Calculated properties

| Formula | Space group | Case | expt. | Theory | Remark | Highest zone-center phonon [cm-1] |
|---|---|---|---|---|---|---|
| ScIrPtSn | I-4m2 | - | - | HSE06 hybrid DFT | without LO-TO splitting | 287 |
| Ti₆O | P-31m | +2% uniaxial strain along [11-20] | - | CHGNet 0.3.0 (machine-learned potential) | without LO-TO splitting | 198 |
| SnPbS2 | R-3m | - | - | DFT-LDA | without LO-TO splitting | 230 |
| Mo4W3Al | Pmmm | - | - | MACE-MPA-0 (machine-learned potential) | without LO-TO splitting | 293 |
| ordered HgSe₀.₅Te₀.₅ | R3m | +1.5% biaxial strain in the (11-20) plane | - | PET-OMat-S (machine-learned potential) | without LO-TO splitting | 151 |
| CaLaAg2As2 | P-3m1 | - | - | PET-OMat-S (machine-learned potential) | without LO-TO splitting | 190 |
| In3AlAs3Sb | Pmm2 | - | - | GGA-PBEsol | without LO-TO splitting | 322 |
| ordered In₀.₂₅Ga₀.₇₅P₀.₂₅Sb₀.₇₅ | Cm | - | - | GGA-PBEsol | without LO-TO splitting | 249 |
| NbH | Cccm | - | - | r2SCAN meta-GGA | without LO-TO splitting | 1492 |
| Ca₂CuN₂ | I4/mmm | - | - | GGA-PBEsol | without LO-TO splitting | 674 |
| TiRu₅ | Cmmm | - | - | HSE06 hybrid DFT | without LO-TO splitting | 257 |
| SbRh₃ | Pm-3m | +2.4% biaxial strain in the (001) plane, other dimensions held | - | PBEsol+SOC | without LO-TO splitting | 210 |
| LiLa₂AuO₂Te₂ | P-4m2 | +1.5% biaxial strain in the (001) plane, other dimensions held | - | GGA-PBEsol | without LO-TO splitting | 390 |
| CsKAsH | P3m1 | - | - | DFT-LDA | doubtful: it relaxed to a cell whose proportions differ from the given one's by over 8%; without LO-TO splitting | 1818 |
| MgCu₅ | P-62m | - | - | EAM (force field) | without LO-TO splitting | 326 |
| AuBi₃O₆ | P2/m | - | - | r2SCAN meta-GGA | without LO-TO splitting | 602 |
| WMo2S5Te | P3m1 | +1% biaxial strain in the (0001) plane, other dimensions held | - | rVV10 | without LO-TO splitting | 427 |
| ordered Hg₀.₈Cd₀.₂Se₀.₂Te₀.₈ | R3m | - | - | r2SCAN meta-GGA | without LO-TO splitting | 159 |
| Na₂AcLaSe₄ | P2/m | - | - | SevenNet-0 (machine-learned potential) | without LO-TO splitting | 152 |
| NiTe₂ | Pnnm | - | - | r2SCAN meta-GGA | without LO-TO splitting | 192 |
| alpha-BaHfP₂O₈ | - | +1.5% uniaxial strain along [001], other dimensions held | - | r2SCAN meta-GGA | without LO-TO splitting | 1191 |
| AgAuCl₄ | C2/c | - | - | HSE06+D3(BJ) | without LO-TO splitting | 366 |
| 6H-SiC | P6₃mc | at 2.5 GPa | SiC (3-layer polytype, F-43m) at ambient pressure: highest zone-centre phonon = 795 cm⁻¹ (Raman) | r2SCAN meta-GGA | without LO-TO splitting | 965 |
| PdPtAgAl | I4/mmm | - | - | SevenNet-0 (machine-learned potential) | without LO-TO splitting | 362 |